First-principles data

PBEsol+SOC run on Bi₂SeTe₂, ultrathin sheet finished: theoretical minimum vertical band gap = 0.434 eV
GFN1-xTB (tight binding) run on α-germanium finished: compression modulus = 69 GPa [experiment: bulk modulus = 75 GPa (diamond, 300 K)]
r²SCAN run on cubic GeTiO₄ in #216, biaxial ε∥ = -3%, (001) plane finished: theoretical minimum vertical band gap = 4.914 eV
PBEsol run on cubic titania in #225 (remark: doubtful) finished: compression modulus = 270 GPa [experiment: TiO2 (tetragonal): bulk modulus = 206 GPa (polycrystal, 293 K)]
r²SCAN run on monoclinic Be₂NiZnAl₂ in #6, 12 GPa finished: electronic DOS in a window of about ±0.4 eV centered on the Fermi energy = 0.282 states/eV per atom
PBE0 run on orthorhombic GeSi₇ in #38, biaxial ε∥ = +1%, (100) plane finished: theoretical minimum vertical band gap = 1.869 eV
PBE run on tetragonal Ti₂PN in #123, 12 GPa finished: electronic DOS in a window of about ±0.2 eV centered on the Fermi energy = 0.531 states/eV per atom, mean magnitude of the group velocity on the Fermi surface = 5.464 10⁵ m/s
PBE run on rhombohedral Li₂TaNbS₆ in #146, biaxial ε∥ = -1%, (0001) plane finished: min. optical phonon freq. at Γ (imag. as negative) = 63.19 1/cm
PET-OMAD-S (machine-learned potential) run on monoclinic SbGa₂PAs₂ in #8 finished: min. optical phonon freq. at Γ (imag. as negative) = 41.10 1/cm
r²SCAN run on orthorhombic cadmium orthostannate finished: ΔHf = -1.55 eV atom⁻¹
rSCAN run on Ta2TiCN2 in Pm finished: electronic DOS in a window of about ±0.2 eV centered on the Fermi energy = 0.340 states/eV per atom
r²SCAN run on PdCuAl2 in P-3m1 finished: electronic DOS in a window of about ±0.2 eV centered on the Fermi energy = 0.424 states/eV per atom, mean magnitude of the group velocity on the Fermi surface = 8.678 10⁵ m/s
LDA run on orthorhombic W₂MoSi₆ in #21, biaxial ε∥ = -2.4%, (010) plane finished: energy relative to the unstrained structure = 26.92 meV atom⁻¹, direction-averaged in-plane stress σip (positive for tension) = -14.02 GPa
HSE06 run on orthorhombic MgZn₃O₄ in #25, +1.6% axial strain along [100] at fixed cross-section finished: theoretical minimum vertical band gap = 2.814 eV [experiment: MgZn3O4 (alloy, P63mc): band gap = 3.83 eV (film, optical absorption)]
GFN1-xTB (tight binding) run on orthorhombic Ti₃MoCN₃ in #38 finished: volume per atom = 9.4 Å³/atom
LDA run on orthorhombic HfTaNb₂N₄ in #25, (001) in-plane biaxial strain of -1.5%, no out-of-plane cell relaxation finished: theoretical energy gap = 0.00 eV